Calculations on ordered Sn0.1Si0.4Ge0.5 (I-4m2) (+2% uniaxial strain along [001]) with DFT-PBE yield a mean atomic volume of 23.7 Å^3/atom.
With LAK, we obtain for W2Mo2GeSi7 (P4mm) a mean atomic volume of 13.7 Å^3/atom.
Calculations on Li3Al (I4/mmm) with DFT-PBEsol yield a mass density of 1.175 g/cc, a mean nearest-neighbour (NN) spacing of 2.840 Å, a length of lattice vector a of 4.017 Å, a unit cell dimension c of 8.371 Å and a mean distance between the lithium site and the 12 closest atoms of 2.881 Å.
Calculations on ordered Ga0.75Al0.25Sb (Amm2) (+1% uniaxial strain along [010]) with PET-MAD-S 1.6 (machine-learned potential) yield a strain-induced change in total energy of 0.705 meV per atom and a longitudinal stress in uniaxial tension (+) or compression (−) of 0.754 GPa.
With DFT-PBE, we obtain for NiAgIn3 (P3m1) (-0.5% biaxial strain in the (10-10) plane) a density of states within about 0.2 eV of the Fermi energy of 0.280 states/eV per atom, a strain-induced change in total energy of 0.366 meV per atom and a mean biaxial stress (tension positive) of -0.571 GPa.
With DFT-PBE, we obtain for NbMoCo4 (F-43m) (-3.6% biaxial strain in the (001) plane) a density of states within about 0.2 eV of the Fermi energy of 1.657 states/eV per atom.
With DFT-r2SCAN, we obtain for IrPdNi2Si2Ge2 (Pm) a formation energy of -0.43 eV atom⁻¹.
With LAK, we obtain for Cd2BiTaO6 (R-3) (-3% biaxial strain in the (0001) plane, other dimensions held) a computed E_g^dir of 2.566 eV.
Calculations on ordered AlAs0.75Sb0.25 (Pmm2) with DFT-PBEsol (remark: doubtful) yield a mean nearest-neighbour (NN) spacing of 2.487 Å.
With DFT-PBE, we obtain for Fe6Co (C2/m) (+0.8% biaxial strain in the (001) plane) a net spin moment of 2.34 μB/atom.
With DFT-r2SCAN, we obtain for ordered Mg0.5Zn0.5O (P-4m2) a computed E_g^dir of 2.401 eV. When Mg0.5Zn0.5O (alloy, P63mc) is measured, the band gap is 4.5 eV (film).
With DFT-PBE, we obtain for InScNAs (P3m1) a mass density of 4.958 g/cc, a mean nearest-neighbour (NN) spacing of 2.302 Å, a length of lattice vector a of 3.881 Å, a unit cell dimension c of 6.386 Å and a mean distance between the scandium site and the 3 closest atoms of 2.257 Å.
With HSE06@PBE, we obtain for MoSSe (P63mc) a computed E_g^dir of 2.120 eV.
Calculations on CsLaNF (R3m) (-3% uniaxial strain along [11-20]) with PBE+D3(BJ) yield a strain-induced change in total energy of 5.854 meV per atom and a longitudinal stress in uniaxial tension (+) or compression (−) of -2.801 GPa.
Calculations on ScTiN2 (P4/mmm) (P4/mmm order with 22% unlike pairs) with LAK (remark: doubtful: it includes the strain energy of another functional's geometry) yield a formation energy of -1.95 eV atom⁻¹.
With DFT-PBE, we obtain for BaMgS2 (R-3m) a formation energy of -1.61 eV atom⁻¹.